Computed values

We ran PBEsol on Sr2CuPBi [#11] and found that its bulk modulus B0 is 37 GPa. We ran PBEsol on Al3BAs4 [#8] (on the lattice of Ga3BAs4) and found that its calculated band-gap energy is 0.7 eV. When anticotunnite Li2S is calculated with PBEsol+D3, the G_Hill is 30.84 GPa, the Young's modulus E in the Hill approximation is 76.31 GPa, the total energy with respect to the Fm-3m structure is 10.07 meV/atom, the ν_VRH is 0.237 and the polycrystalline longitudinal elastic wave velocity vl is 6.933 km/s. We ran optB88-vdW on CB4Cl6O [#160] and found that its calculated Eg (direct) is 4.170 eV. When CoPt3 [Pm-3m] (+2% biaxial strain in the (110) plane) is calculated with vdW-DF-cx, the cell volume per atom is 15 Å³/atom. As measured, unstrained CoPt3 (Pm-3m) has a volume of 14.06 Å³/atom (diffraction). When the lutetium scandium manganese carbide LuScMn4C4 [#22] is calculated with PBEsol, the cell volume per atom is 11 Å³/atom. We ran SOGGA on MnNi2Al5 [I4/mmm] and found that its formation enthalpy is -0.4 eV/atom. When the zirconium niobium tantalum silicide Zr3NbTa6Si8 [#1] is calculated with MACE-MPA-0 (machine-learned potential), the cell volume per atom is 17 Å³/atom.